DFT results

According to HSE06@PBE, rhombohedral boron subphosphide (space group R-3m, no. 166) ((0001) biaxial strain, ε = -1.2%) has a calculated smallest direct gap of 3.538 eV.
At the rSCAN level, tetragonal TiSi2C3 (space group I-4m2, no. 119) (remark: doubtful: it includes the strain energy of another functional's geometry) shows a formation energy of -0.22 eV per atom.
According to GGA-PBE, w-BN (space group P63mc) has a calculated band gap of 5.18 eV. In experiments on BN (hexagonal, P63/mmc), the band gap is 5.9 eV.
At the GGA-PBEsol level, alpha-tin (uniaxial [111] strain of +1%) shows a volume of 35.1 Å³ per atom. Experiment gives unstrained Sn (Fd-3m) a volume of 34.19 Å³/atom (diffraction).
At the GGA-PBEsol level, tetragonal NbTaTiC3 (space group I4mm, no. 107) shows a lattice constant a of 3.115 Å, a lattice constant c of 13.18 Å, a density of 9.291 g/cm³ and a mean distance to the nearest neighbour of 2.161 Å.
At the GGA-PBEsol level, CsCl-type rhodium aluminide (remark: without LO-TO splitting) shows a highest zone-center phonon frequency of 290 cm⁻¹.
At the GGA-PBE level, Y2InN3 (space group P-3m1) shows a bulk modulus of 157 GPa.
According to GGA-PBEsol, fcc copper has a density of states within about 0.4 eV of the Fermi level of 0.326 states/eV per atom, a shear modulus (Hill average) of 59.13 GPa, a Young's modulus (Hill average) of 158.5 GPa, an elastic constant C11 of 206.0 GPa, an elastic constant C12 of 145.6 GPa and an elastic constant C44 of 92.49 GPa. Measurements on it find a shear modulus of 46 GPa (298 K, annealed), a Young's modulus of 117 GPa (fcc), a C11 of 176 GPa (single crystal, 0 K), a C12 of 123 GPa (fcc, single crystal, 298 K) and a C44 of 75 GPa (cubic, single crystal, 298 K).
According to DFT-LDA, tetragonal Ru2RhTa (space group P4/mmm, no. 123) has a density of states within about 0.2 eV of the Fermi level of 0.928 states/eV per atom and a mean Fermi velocity of 4.848 10⁵ m/s.
According to DFT-LDA, Ir3Rh (space group P-6m2) has a density of states within about 0.2 eV of the Fermi level of 1.294 states/eV per atom.
At the GGA-PBEsol level, NbTaW2 (space group Cmm2) shows a resistivity at 300 K of 7.7 μΩ cm.
According to DFT-LDA, wurtzite zinc oxide (space group P6_3mc, no. 186) ((0001) biaxial strain, ε = +2.4%) has a volume of 11.7 Å³ per atom. Experiment gives unstrained ZnO (P63mc) a volume of 11.80 Å³/atom (diffraction).
According to GGA-PBE, tetragonal AlCuAgZr (space group P4mm, no. 99) has a density of states within about 0.2 eV of the Fermi level of 0.643 states/eV per atom and a mean Fermi velocity of 4.370 10⁵ m/s.
According to PET-OMAD-S (machine-learned potential), cubic AlLiSi (space group F-43m, no. 216) has a volume of 17.1 Å³ per atom. Experimentally, it has a volume of 17.38 Å³/atom (diffraction).
At the r2SCAN meta-GGA level, hexagonal HfWN2 (space group P-6m2, no. 187) (at the lattice parameters of WMoN2) (remark: doubtful) shows a resistivity at 300 K of 25.4 μΩ cm.
According to PET-OMat-S (machine-learned potential), clausthalite (lead selenide) (uniaxial [001] strain of +1.5%) has an energy relative to the unstrained cell of 2.018 meV/atom and a uniaxial stress, positive in tension of 1.403 GPa.